Relaxed structures from a DFT study of InSb (F-43m) with S on 3.12% of the Sb sites (4.5×10²⁰ cm⁻³); periodic array of neutral dopants, at the undoped r2SCAN+rVV10 lattice

They can include metastable forms, forms that only their symmetry keeps from distorting, and reference structures, such as a clean host or a free molecule. Many lattices were held, and may come from another functional.

A doped cell (32 In, 1 S and 31 Sb atoms), relaxed in r2SCAN on the undoped crystal's lattice:
64
Lattice="13.0415 0 0 0 13.0415 0 0 0 13.0415" pbc="T T T"
In 6.535 0.005 0.017
In 3.241 3.259 0.021
In 6.519 6.523 0.002
In 13.038 6.507 0.017
In 3.261 9.782 0.001
In 9.782 9.8 0.02
Sb 4.885 4.893 1.633
Sb 1.63 8.147 1.633
Sb 8.15 8.157 1.634
Sb 4.896 11.412 1.633
Sb 1.596 1.62 1.666
Sb 8.18 1.644 1.664
Sb 11.398 4.862 1.664
Sb 11.422 11.446 1.666
In 3.267 -0.001 3.261
In 9.849 0.074 3.336
In 12.968 3.193 3.335
In 6.515 3.266 3.262
In 3.245 6.506 3.269
In 9.776 6.527 3.263
In 0 9.775 3.26
In 6.536 9.797 3.268
Sb 4.89 1.632 4.894
S 11.41 1.633 4.895
Sb 1.598 4.862 4.906
Sb 8.18 4.862 4.885
Sb 4.887 8.155 4.894
Sb 11.41 8.152 4.894
Sb 1.597 11.445 4.881
Sb 8.18 11.444 4.906
In 6.513 -0.001 6.527
In 12.969 0.072 6.454
In 9.854 3.188 6.451
In 3.266 3.264 6.527
In 0 6.528 6.527
In 6.532 6.51 6.52
In 3.242 9.801 6.521
In 9.778 9.777 6.527
Sb 1.598 1.644 8.124
Sb 8.179 1.623 8.123
Sb 11.419 4.863 8.124
Sb 11.398 11.444 8.123
Sb 4.895 4.892 8.155
Sb 8.15 8.148 8.154
Sb 1.628 8.157 8.154
Sb 4.885 11.413 8.155
In 3.245 0.006 9.768
In 9.776 0.002 9.788
In 6.533 3.258 9.772
In 13.04 3.265 9.789
In 3.259 6.522 9.783
In 9.784 6.511 9.772
In 6.521 9.782 9.785
In 13.036 9.797 9.768
Sb 4.887 1.633 11.417
Sb 11.41 1.631 11.414
Sb 1.628 4.892 11.418
Sb 8.15 4.893 11.41
Sb 4.89 8.152 11.413
Sb 11.41 8.155 11.417
Sb 1.63 11.412 11.408
Sb 8.151 11.414 11.419
In 9.777 3.264 13.038
In 0.002 13.04 13.037
